Experiment gives unstrained SiO2 (P42/mnm) an optical gap of 8.75 eV (single crystal, 290 K, optical absorption threshold). At the MGGAC level, moganite (SiO2) [C2/c] (+4.5% shear deformation between [010] and [001]) shows a computed smallest valence-to-conduction band gap at the same k-point of 7.289 eV. At the PET-OMat-S (machine-learned potential) level, Ag2LaGeSb [P4/nmm] shows an E_f of -0.47 eV per atom. At the SevenNet-l3i5 (machine-learned potential) level, UAsS [I4/mmm] shows a lowest q = 0 optical phonon frequency ν_opt (minus sign if imaginary) of 61.68 cm-1. At the PET-OMat-S (machine-learned potential) level, Ba4NiAgO8 [Cmmm] (+2% uniaxial strain along [100]) shows an energy relative to the unstrained structure of 2.180 meV atom⁻¹ and a tension-positive uniaxial stress of 2.106 GPa.